{"formula": "ordered Mg₀.₅Cd₀.₅Te", "sg": "P3m1, no. 156", "xc": "DFT (PBEsol)", "volume [Å³/atom]": 33.8}
{"formula": "TlAlPAs", "sg": "R3m, no. 160", "xc": "DFT (PBE)", "volume [Å³/atom]": 26.0}
{"formula": "Cs₂MgH₂F₂", "sg": "I4/mmm, no. 139", "case": "-1.5% uniaxial strain parallel to [001]", "xc": "PET-MAD-S 1.6 (machine-learned potential)", "volume [Å³/atom]": 18.6}
{"formula": "rock-salt GaTe", "sg": "Fm-3m", "case": "at 4 GPa", "xc": "MACE-MPA-0 (machine-learned potential)", "volume [Å³/atom]": 24.3, "measured": "GaTe (C2/m) at ambient pressure: volume 29.94 Å³/atom (diffraction)"}